First-principles data

Task: estimate the PBEsol result for boron replacing carbon (B_C) in Zr₂CN [R-3m, #166] (25% B substitution).
Answer: lattice constant a 3.280 Å, lattice constant c 16.06 Å, mean distance from the doped site to its 6 nearest neighbours 2.333 Å and change in volume per atom 1.425 %

Task: estimate the r2SCAN result for PtGe₂ (platinum digermanide) [Pnnm, #58].
Answer: lattice constant a 5.761 Å, lattice constant b 6.215 Å, lattice constant c 2.971 Å, density 10.62 g/cm³, mean distance to the nearest neighbour 2.506 Å and shortest distance between two atoms 2.501 Å
When it is measured, a = 5.779, b = 6.197, c = 2.914 Å (diffraction, on the paper's own axes).

Q: What does PBEsol give for a free-standing 2D crystal of TiPtSe₃Te?
A: The lattice constant a is 3.613 Å, the lattice constant b is 6.028 Å and the height between the outermost atoms is 3.391 Å.

Task: estimate the PBE result for Ge₂SiN₄ [Pm, #6].
Answer: lattice constant a 7.963 Å, lattice constant b 3.050 Å, lattice constant c 7.973 Å and β of the conventional cell 119.8 °

Q: What does PBE give for hafnium replacing niobium (Hf_Nb) in Ta₂NbC₂Si [I4mm, #107] (1/5 substitution)?
A: The lattice constant a is 3.100 Å, the lattice constant c is 17.77 Å, the mean distance from the doped site to its 5 nearest neighbours is 2.228 Å and the change in volume per atom is 0.634 %.

Task: estimate the PBEsol result for tungsten replacing scandium (W_Sc) in ScCd₃ [P6₃/mmc, #194] (1/6 substitution).
Answer: lattice constant a 6.205 Å, lattice constant c 4.807 Å, mean distance from the doped site to its 12 nearest neighbours 3.008 Å and change in volume per atom -2.251 %

Task: estimate the PBE result for silicon replacing gallium (Si_Ga) (next to 1 N) in Ga₂NP [P3m1, #156] (12.5% Si substitution).
Answer: lattice constant a 3.563 Å, lattice constant c 5.861 Å, mean distance from the doped site to its nearest neighbour 1.786 Å and change in volume per atom -0.181 %

Task: estimate the PBEsol result for ScNbC₂ [R-3m, #166].
Answer: lattice constant a 3.171 Å, lattice constant c 15.76 Å, density 5.876 g/cm³, mean distance to the nearest neighbour 2.233 Å and shortest distance between two atoms 2.213 Å

Task: estimate the r2SCAN result for iodine replacing tellurium (I_Te) (next to 2 Ga) in AlGaS₂Te [Imm2, #44] (1/6 substitution).
Answer: lattice constant a 7.100 Å, lattice constant b 7.353 Å, lattice constant c 10.08 Å, mean distance from the doped site to its 2 nearest neighbours 2.648 Å and change in volume per atom 1.903 %

Q: What does PBEsol give for AlB2 [P6/mmm]?
A: The lattice constant a is 3.001 Å, the lattice constant c is 3.259 Å, the density is 3.174 g/cm³, the mean distance to the nearest neighbour is 1.948 Å and the shortest distance between two atoms is 1.733 Å.
Experiment gives AlB2 (P6/mmm) a = 3.006 Å (hexagonal) and a density of 3.19 g/cm³ (298 K).

Task: estimate the PBE result for LaPd₃Se₄ [Pm-3n, #223].
Answer: lattice constant a 7.122 Å

Task: estimate the PBEsol result for K substituting for Sr in SrRuO3 [Imma] (1 in 6).
Answer: lattice constant a 5.491 Å, lattice constant b 7.763 Å, lattice constant c 5.564 Å, mean distance from the doped site to its 5 nearest neighbours 2.651 Å and change in volume per atom -0.410 %

Q: What does r2SCAN give for cadmium replacing iron (Cd_Fe) in LiNbO3-type InFeO₃ (25% Cd substitution) (remark: not the ground state; doubtful: the run may have ended in a false, metastable or unconverged electronic or spin state)?
A: The lattice constant a is 5.344 Å, the lattice constant c is 14.21 Å and the change in volume per atom is 2.111 %.

Task: estimate the PBE+D3(BJ) result for SnSiS₂Se₂ [Pm, #6].
Answer: lattice constant a 5.908 Å, lattice constant b 3.553 Å, lattice constant c 6.210 Å, density 4.699 g/cm³, mean distance to the nearest neighbour 2.443 Å and β of the conventional cell 90.39 °

Task: estimate the PBE+D3(BJ) result for TiSnSe4 [P2/m].
Answer: lattice constant a 5.842 Å, lattice constant b 3.637 Å, lattice constant c 6.580 Å, density 5.730 g/cm³, mean distance to the nearest neighbour 2.596 Å and β of the conventional cell 90.29 °

Q: What does PBEsol give for Cd₄SSeTe₂ [Pm, #6]?
A: The lattice constant a is 7.199 Å, the lattice constant b is 4.393 Å and the lattice constant c is 7.617 Å.

Task: estimate the PBE result for a film, in (100) orientation, of NbMo (with a thickness of about 8 Å).
Answer: lattice constant a 4.527 Å, lattice constant b 4.603 Å, mean distance to the nearest neighbour 2.685 Å and height between the outermost atoms 6.333 Å

Q: What does PBEsol give for aluminum replacing silicon (Al_Si) (site 2 of 2) in SnSi₂Ge₃ [P3m1, #156] (1/8 substitution)?
A: The lattice constant a is 4.054 Å, the lattice constant c is 10.03 Å, the mean distance from the doped site to its 4 nearest neighbours is 2.468 Å and the change in volume per atom is 0.532 %.

Q: What does PBEsol give for gallium replacing mercury (Ga_Hg) in Ba₂CuHgS₄ [P4/mmm, #123] (1/4 substitution)?
A: The lattice constant a is 4.583 Å, the lattice constant c is 10.76 Å, the mean distance from the doped site to its 2 nearest neighbours is 2.086 Å and the change in volume per atom is 1.180 %.

Q: What does PBE give for HfWO₄ [Cmmm, #65] (-1% biaxial strain in the (001) plane, {001} in the parent tetragonal cell)?
A: The lattice constant a is 6.759 Å, the lattice constant b is 6.931 Å and the lattice constant c is 3.104 Å.

Q: What does PBE+D3(BJ) give for GeSe2 [Ibam]?
A: The lattice constant a is 6.058 Å, the lattice constant b is 9.089 Å, the lattice constant c is 6.138 Å, the density is 4.532 g/cm³, the mean distance to the nearest neighbour is 2.393 Å and the mean distance from Ge to its 4 nearest neighbours is 2.393 Å.
Measurements on GeSe2 (layered, α-GeS2 type, P21/c) find a density of 4.39 g/cm³.

Task: estimate the r2SCAN result for rutile hafnia.
Answer: lattice constant a 4.816 Å and lattice constant c 3.206 Å

Task: estimate the PBEsol result for As substituting for S in rock-salt BaS [Fm-3m] (1 in 16).
Answer: lattice constant a 6.379 Å, mean distance from the doped site to its 6 nearest neighbours 3.251 Å and change in volume per atom 0.808 %

Q: What does PBE give for Mg₂Ti₃O₈ [C2/m, #12]?
A: The lattice constant a is 10.41 Å, the lattice constant b is 5.972 Å, the lattice constant c is 4.975 Å, the density is 3.671 g/cm³, the mean distance to the nearest neighbour is 1.967 Å and the β of the conventional cell is 110.5 °.